{"compound": "ordered GaP0.8As0.2", "space_group": "Imm2, #44", "method": "PET-OMat-S+D3(BJ) (machine-learned potential)", "bulk modulus B_0 [GPa]": 78}
{"compound": "LiGaC", "space_group": "P63/mmc", "method": "GW (G0W0 from LDA)", "calculated minimum vertical band gap [eV]": 2.215}
{"compound": "LiCaAlF6", "space_group": "P-31c", "system": "+1.5% biaxial strain in the (0001) plane, other dimensions held", "method": "DFT-PBEsol", "strain energy [meV/atom]": 1.643, "mean biaxial stress (tension positive) [GPa]": 2.280}
{"compound": "TiSnS4", "space_group": "Imma", "method": "DFT-PBEsol", "mean atomic volume [A^3/atom]": 21}
{"compound": "WC-type niobium mononitride", "system": "(0001) biaxial strain, ε_∥ = +1%, ε_⊥ = 0", "method": "PET-MAD-S 1.6 (machine-learned potential)", "remark": "without LO-TO splitting", "top zone-centre optical mode [cm-1]": 503}
{"compound": "ordered Sn0.5Ge0.5", "space_group": "Imm2, #44", "system": "ε_biax = +1.2% in the (100) plane", "method": "PET-MAD-S 1.6 (machine-learned potential)", "strain energy [meV/atom]": 2.266, "mean biaxial stress (tension positive) [GPa]": 1.061}
{"compound": "rubidium fluorosilicate (Rb2SiF6)", "space_group": "Fm-3m, #225", "method": "DFT-PBEsol", "calculated minimum vertical band gap [eV]": 7.302}
{"compound": "wurtzite InP", "space_group": "P63mc", "system": "+1.5% uniaxial strain along [0001]", "method": "GFN1-xTB (tight binding)", "mean atomic volume [A^3/atom]": 27, "observed": "unstrained InP (F-43m): volume = 25.03 Å³/atom (diffraction)"}
{"compound": "ordered LiTa0.5Nb0.5O3", "space_group": "R-3, #148", "system": "+4.5% [0001] uniaxial strain", "method": "MACE-MPA-0+D3(BJ) (machine-learned potential)", "strain energy [meV/atom]": 13.36, "tension-positive uniaxial stress [GPa]": 9.131}
{"compound": "SbInS2Te", "space_group": "Imm2, #44", "method": "DFT-PBEsol", "remark": "doubtful: the gap is so narrow that the bands may be inverted", "electron band mass [mₑ]": 0.51}
{"compound": "In3Ga4As7", "space_group": "R3m, #160", "method": "PET-MAD-S 1.6 (machine-learned potential)", "G_H [GPa]": 32.16, "Hill Young's modulus E_H [GPa]": 81.55, "elastic modulus C11 [GPa]": 104.8, "elastic modulus C12 [GPa]": 36.51, "elastic modulus C13 [GPa]": 30.99, "elastic modulus C33 [GPa]": 121.3}
{"compound": "WTaAl2", "space_group": "P3m1, #156", "method": "DFT (LDA)", "density of states N(E) averaged over approximately E_F ± 0.4 eV [states/eV per atom]": 0.698}
{"compound": "strontia (SrO)", "space_group": "P4/nmm, #129", "method": "DFT (LDA)", "directionally averaged hole effective mass (harmonic mean) [mₑ]": 1.447}
{"compound": "SnSi2", "space_group": "P6/mmm", "method": "PET-OMAD-S (machine-learned potential)", "mean atomic volume [A^3/atom]": 19}
{"compound": "ordered Sn0.25Ge0.125Si0.625", "space_group": "Cm, #8", "system": "-2% [100] uniaxial strain", "method": "GFN1-xTB (tight binding)", "mean atomic volume [A^3/atom]": 24}
{"compound": "PbSi4C5", "space_group": "R3m, #160", "method": "SevenNet-l3i5 (machine-learned potential)", "remark": "without LO-TO splitting", "top zone-centre optical mode [cm-1]": 871}
{"compound": "InGa2AlO6", "space_group": "Cm", "method": "HSE06@PBE", "calculated E_g [eV]": 3.3}
{"compound": "BaSrTiSnO6", "space_group": "F-43m, #216", "method": "DFT-PBE", "remark": "doubtful: it includes the strain energy of another functional's geometry", "formation energy [eV atom⁻¹]": -2.6}
{"compound": "ZrSnSi2O8", "space_group": "Immm, #71", "method": "DFT-PBEsol", "electron band mass [mₑ]": 0.36}
{"compound": "In3Al2BP6", "space_group": "Cm, #8", "method": "AM05", "directionally averaged hole effective mass (harmonic mean) [mₑ]": 0.311}
{"compound": "HfMoTiO6", "space_group": "P3m1, #156", "method": "DFT-PBEsol", "remark": "doubtful: it includes the strain energy of another functional's geometry", "formation energy [eV atom⁻¹]": -2.8}
{"compound": "B3Al5N8", "space_group": "Pm, #6", "method": "DFT-r2SCAN", "mean atomic volume [A^3/atom]": 9}
{"compound": "CsKS", "space_group": "F-43m, #216", "method": "PET-OMAD-S+D3(BJ) (machine-learned potential)", "formation energy [eV atom⁻¹]": -1.2}
{"compound": "Li2AgCl3", "space_group": "Immm, #71", "system": "ε_biax = +1.6% in the (100) plane", "method": "DFT-PBEsol", "remark": "doubtful", "directionally averaged hole effective mass (harmonic mean) [mₑ]": 1.323}
{"compound": "Y3In2Al3N8", "space_group": "Cm, #8", "system": "(001) biaxial strain, ε_∥ = -2.4%, ε_⊥ = 0", "method": "DFT-PBEsol", "electron band mass [mₑ]": 0.41}
{"compound": "Pd2As", "space_group": "Cmc21", "system": "-0.75% biaxial strain in the (001) plane", "method": "DFT-r2SCAN", "density of states N(E) averaged over approximately E_F ± 0.4 eV [states/eV per atom]": 0.352, "strain energy [meV/atom]": 0.770, "mean biaxial stress (tension positive) [GPa]": -0.962}
{"compound": "Li4BaMgSi2", "space_group": "Pmm2, #25", "method": "DFT (LDA)", "remark": "doubtful: the average over energy may be far from the value at the Fermi level itself, and can even change the other way", "density of states N(E) averaged over approximately E_F ± 0.2 eV [states/eV per atom]": 0.176}
{"compound": "YSc2InN4", "space_group": "I-4m2", "system": "-1% uniaxial strain along [001]", "method": "DFT-PBEsol", "calculated E_g [eV]": 0.6}
{"compound": "β-lithium orthovanadate", "system": "+1.6% [010] uniaxial strain", "method": "DFT-PBE", "remark": "without LO-TO splitting", "top zone-centre optical mode [cm-1]": 817, "observed": "unstrained Li3VO4 (Pmn21): highest zone-centre phonon = 884 cm⁻¹ (powder, infrared absorption)"}
{"compound": "Pb3MgS4", "space_group": "R-3m", "method": "DFT (LDA)", "mean atomic volume [A^3/atom]": 23}
{"compound": "ScZn3B", "space_group": "Pm-3m", "method": "DFT-PBEsol", "remark": "without LO-TO splitting", "top zone-centre optical mode [cm-1]": 577}
{"compound": "MgHfTa2O8", "space_group": "C2, #5", "method": "SevenNet-l3i5 (machine-learned potential)", "remark": "without LO-TO splitting", "top zone-centre optical mode [cm-1]": 808}